crystal & symmetry & system & theory & result & observed \\
\hline
Mg2 O4 Si1 & No. 164 & under uniaxial strain of +2% in the [0001] direction, other dimensions fixed & MACE-MPA-0 (machine-learned potential) & lowest optical-branch frequency at the BZ center (negative for an imaginary mode) 133.5 cm^-1 & - \\
face-centered cubic Co & - & +0.75% strain applied along the [111] axis & PBE & mean atomic volume 10.9 Å³ per atom & unstrained Co (Fm-3m): volume 11.13 Å³/atom (diffraction) \\
stannite Cu2MnSnS4 & No. 121 & (001) biaxial strain, ε = +0.75% & PBEsol & magnetic moment 0.60 μB per atom & unstrained Cu2MnSnS4 (I-42m): saturation moment per atom 0.5875 μB (in a saturating field, 1.4 K, vibrating-sample magnetometry) \\
In1 N2 Sc1 & No. 166 & - & r2SCAN+rVV10 & mean atomic volume 12.0 Å³ per atom & - \\
Rh1 Ru5 & No. 187 & - & PBE & mean atomic volume 13.9 Å³ per atom & - \\
K1 Li1 O6 Ta2 & No. 25 & -1.6% strain applied along the [010] axis & PBE & E_strain 3.362 meV atom⁻¹; stress along the uniaxial loading direction (positive for tension) -4.984 GPa & - \\
Pt3NiGe2Si2 & Pm & +1.5% shear strain between [010] and [100] & r2SCAN & electronic density of states near the Fermi level (within about 0.2 eV) 0.264 states/eV per atom & - \\
Mg2Co & P6222 & - & LDA & magnetic moment 0.29 μB per atom & - \\
Ge1 O8 Si1 Zr2 & No. 44 & - & PBEsol & calculated lowest direct band-gap energy E_dir 2.328 eV & - \\
N4 Ti3 Zr1 & No. 166 & (0001) biaxial strain, ε = +0.8% & GFN1-xTB (tight binding) & mean atomic volume 9.5 Å³ per atom & - \\
Mg1 Te2 Zn1 & No. 115 & (001) biaxial strain, ε = +3% & PET-MAD-S 1.6 (machine-learned potential) & E_strain 7.698 meV atom⁻¹; mean in-plane stress (negative in compression) 1.298 GPa & - \\
Mo1 Se4 W1 & No. 164 & - & GFN1-xTB (tight binding) & hole effective mass (harmonic mean over directions) 0.781 m_0 & - \\
Ga2 Na2 Se3 Te1 & No. 156 & - & r2SCAN+D3(BJ) & enthalpy of formation -0.25 eV atom⁻¹ & - \\
2H-SiC & P63mc & +0.8% biaxial strain in the (10-10) plane & PBE+D3 & electron band mass 0.36 m_0 & unstrained SiC (α, P63mc): electron mass 0.6 m_e (averaged effective mass) \\
Cl4 Mg1 Zn1 & No. 12 & (100) biaxial strain, ε = +3.6% & PBE+D3(BJ) & mean atomic volume 22.7 Å³ per atom & - \\
Fe1 Ni1 Pd1 Pt1 & No. 10 & +1.5% strain applied along the [100] axis & LDA & magnetic moment 1.06 μB per atom & - \\